| formula | symmetry | system | method | result | measured |
|---|---|---|---|---|---|
| orthorhombic Al$_{4}$NiTi | Amm2 | neutral Al antisite on the Ni site (Al$_\text{Ni}$), calculated in a cell of 36 atoms | DFT (PBEsol) | density of states within about 0.4 eV of the Fermi level 0.430 states/eV per atom | - |
| SnSb2Te4 | R-3m | - | rev-vdW-DF2 | volume 32.6 Å³ per atom | volume = 31.94 Å³/atom (diffraction) |